First-principles data

Task: estimate the LDA+SOC result for AuRh₇ (space group Fm3̄m).
Answer: mean density of states in a window of roughly ±0.2 eV centred on EF 1.614 states/eV per atom

Task: estimate the r2SCAN result for Sc₃TaCo₄ (space group P4/mmm) (+2% biaxial strain in the (001) plane).
Answer: relative change in the (001) interplanar spacing -2.222 %

Task: estimate the r2SCAN result for Cs₂MgH₄ (space group I4/mmm).
Answer: heat of formation -0.33 eV/atom

Q: What does optB88-vdW give for C8H10N2 (space group P21/c) (at 4 GPa)?
A: The directionally averaged hole effective mass (harmonic mean) is 1.411 mₑ.

Task: estimate the LDA result for USbTe (space group I4/mmm).
Answer: heat of formation -0.39 eV/atom

In the lab, unstrained CoGa (Pm-3m) shows a volume of 11.92 Å³/atom (diffraction).
Q: What does AM05 give for B2 CoGa (space group Pm3̄m) (+1.5% biaxial strain in the (111) plane)?
A: The cell volume per atom is 11.7 Å³ per atom.

Task: estimate the MACE-MPA-0 (machine-learned potential) result for SrCu₂O₃ (space group Cmmm).
Answer: cell volume per atom 13.7 Å³ per atom

Q: What does r2SCAN give for CdHg3S4 (space group R3m) (+0.8% uniaxial strain along [1-100])?
A: The strain-induced change in total energy is 0.212 meV atom⁻¹ and the longitudinal stress in uniaxial tension (+) or compression (−) is 0.355 GPa.

Q: What does r²SCAN+D3(BJ) give for C₁₀H₁₀F₆IN₂P (space group C2/m) (remark: doubtful)?
A: The electron effective mass is 2.45 mₑ.

Task: estimate the r²SCAN+D3(BJ) result for ZrTaSnS₆ (space group Cm) (+0.5% biaxial strain in the (001) plane).
Answer: cell volume per atom 22.1 Å³ per atom

Q: What does LDA give for CsKCa₂As₂ (space group P4mm)?
A: The calculated Eg^dir is 1.395 eV.

Task: estimate the PBEsol result for Fe6Co3PdNi2 (space group P4/mmm).
Answer: total magnetic moment per atom 1.88 Bohr magnetons per atom

Q: What does PET-OMat-S (machine-learned potential) give for Ag₂SnS₂Te (space group Imm2)?
A: The incompressibility is 42 GPa.

Task: estimate the PET-OMat-S+D3(BJ) (machine-learned potential) result for Ga₂S₃ (space group I4₁md) (+1% uniaxial strain along [001]).
Answer: strain-induced change in total energy 0.330 meV atom⁻¹ and longitudinal stress in uniaxial tension (+) or compression (−) 0.448 GPa

Task: estimate the PBEsol result for InGa6P7 (space group I-4m2).
Answer: heat of formation -0.36 eV/atom

Task: estimate the MACE-MPA-0 (machine-learned potential) result for CuV₂Se₄ (space group C2/m).
Answer: cell volume per atom 18.7 Å³ per atom

Task: estimate the GW (G0W0 from PBE) result for spinel CdAl₂O₄ (at 4 GPa).
Answer: calculated Eg 4.91 eV

Task: estimate the rVV10 result for Ti₃Se₂Te₄ (space group P3̄m1) (on the lattice of Zr3Se2Te4).
Answer: average nearest-neighbor distance 2.781 Å and average nearest-neighbor distance at the 6-coordinate Ti site 2.781 Å

Task: estimate the HSE06+D3 result for C₅FeO₅ (space group C2/c) (at 1.5 GPa).
Answer: longest C–X distance (X = first-shell neighbor) 1.146 Å and ΔV/V -10.79 %

Task: estimate the PBEsol result for MgScAlTe4 (space group I-4) (+1% uniaxial strain along [110]).
Answer: strain-induced change in total energy 0.317 meV atom⁻¹ and longitudinal stress in uniaxial tension (+) or compression (−) 0.310 GPa

Task: estimate the r2SCAN result for YbNbO₄ (space group I4₁/amd).
Answer: C13 93.61 GPa, C33 279.4 GPa, C44 17.91 GPa, Hill-averaged Poisson ratio 0.384, vL (polycrystal) 5.531 km s⁻¹ and polycrystalline transverse sound velocity 2.404 km s⁻¹

Q: What does PET-OMAD-S (machine-learned potential) give for Zr₂TiC₂ (space group P4/mbm)?
A: The incompressibility is 188 GPa.

Task: estimate the HSE06 result for LaPt₄Ag (space group F4̄3m).
Answer: mean density of states in a window of roughly ±0.2 eV centred on EF 0.560 states/eV per atom, G_Hill 69.10 GPa, Hill Young's modulus EH 182.3 GPa, C11 243.4 GPa, C12 130.2 GPa and C44 78.96 GPa

Q: What does r²SCAN+D3(BJ) give for HfPt2S6 (space group P-31m)?
A: The heat of formation is -0.89 eV/atom.

Task: estimate the r2SCAN result for BaNiO3 (space group P63mc) (+2% biaxial strain in the (10-10) plane, other dimensions held) (remark: doubtful).
Answer: electron effective mass 1.66 mₑ

Task: estimate the r2SCAN result for Mo₆AlSi (space group P4/mmm).
Answer: heat of formation 0.05 eV/atom

Experiment gives Sr2FeMoO6 (double perovskite, P4/mmm) a band gap of 0 eV (metallic, no gap).
Task: estimate the HSE06 result for Sr₂FeMoO₆ (space group P4/mmm) (P4/mmm order with 33% unlike pairs).
Answer: calculated Eg 0.00 eV

Task: estimate the HSE06+D3 result for C₂N₄O₄Te₃ (space group C2/c) (+2% uniaxial strain along [100]).
Answer: a-axis lattice constant 14.62 Å, lattice constant b 9.122 Å, c-axis length 9.235 Å, calculated density 3.525 g/cm^3, average nearest-neighbor distance 1.506 Å and shortest N–neighbor distance in the first coordination shell 1.226 Å

Task: estimate the r2SCAN result for Y₂TiIrSi₂ (space group P4̄m2) (remark: doubtful).
Answer: c-axis length 7.309 Å

Task: estimate the SCAN result for Al₄PNSb₂ (space group I4̄2m) (remark: doubtful: it includes the strain energy of another functional's geometry).
Answer: heat of formation -0.43 eV/atom

Q: What does r2SCAN give for NpBr₄ (space group I4₁/amd) (+2.25% biaxial strain in the (100) plane)?
A: The maximum local spin moment is 3.097 μB, the strain-induced change in total energy is 6.359 meV atom⁻¹ and the mean in-plane stress (negative in compression) is 1.340 GPa.

In the lab, C5H6O2 (P21/c) at ambient pressure shows a volume of 9.14 Å³/atom (163 K, diffraction).
Task: estimate the PET-OMAD-S+D3(BJ) (machine-learned potential) result for C₅H₆O₂ (space group P2₁/c) (at 3 GPa).
Answer: cell volume per atom 7.2 Å³ per atom